First-principles data

- Ge2Pd3RuSi2 [#99]: r²SCAN computed band gap 0.00 eV
- ordered Hf0.5Ti0.5Te2 [#10]: rVV10 computed band gap 0.00 eV
- B4W [#71], +3.38% shear strain between [100] and [010]: LDA computed band gap 0.00 eV
- AgFPbTe [#129]: RS-DDH computed band gap 1.28 eV
- orthorhombic Re2U, +3% biaxial strain in the (001) plane, other dimensions held: HSE06 computed band gap 0.00 eV
- ordered Hf0.25Zr0.75CoPtIn [#215]: PBEsol computed band gap 0.00 eV
- TaMoReSe6 [Cm], +2.25% shear strain between [001] and [010]: r²SCAN+D3(BJ) computed band gap 0.61 eV
- As4Ga7Sb3 [#146]: PBEsol0 computed band gap 1.82 eV
- AlAu3O6 [C2/m], +0.5% uniaxial strain along [010]: PBEsol+D3(BJ) computed band gap 0.61 eV
- SSe4TeZn6 [#156]: PBEsol+D3 computed band gap 0.38 eV
- BaMg2LaMn [P4/mmm]: AM05 computed band gap 0.00 eV
- Mg4Mn3S6Se [#160]: HSE06 (remark: doubtful: two programs disagree under PBEsol) computed band gap 2.57 eV
- CoGa4Pd3Sr2 [#115]: LDA computed band gap 0.00 eV
- CoCu3Pt2 [#47], +1.5% biaxial strain in the (001) plane: PBEsol computed band gap 0.00 eV
- C2CuK2O6 [#43], at 6 GPa: HISS computed band gap 5.02 eV
- ordered Hf0.25Zr0.75TiGe [#38], -3.6% biaxial strain in the (010) plane, other dimensions held: r²SCAN computed band gap 0.00 eV
- LiNbO3-type LiO3Ta, +2% uniaxial strain along [1-100], other dimensions held: r²SCAN computed band gap 4.19 eV; vs observed: unstrained LiO3Ta (R3c): band gap 4.53 eV (powder, diffuse reflectance)
- F6Li2Si [#150], on the lattice of Li2GeF6: HSE06 computed band gap 10.62 eV
- IrNiPtSi3 [#25], on the lattice of CoPtNiSi3: PBEsol computed band gap 0.00 eV
- Br6Mg2Mn [#148]: evGW@r²SCAN computed band gap 6.54 eV
- ordered Cd0.2Hg0.2Zn0.6Se [#44]: PBEsol computed band gap 0.42 eV
- 1T-Te2Zr [#164]: HSE06+D3(BJ) computed band gap 0.00 eV
- CaN2O8Zr [#147]: LDA computed band gap 3.18 eV
- Ag3CuSe2 [#155], -1.5% biaxial strain in the (11-20) plane, other dimensions held: HSE03 computed band gap 0.32 eV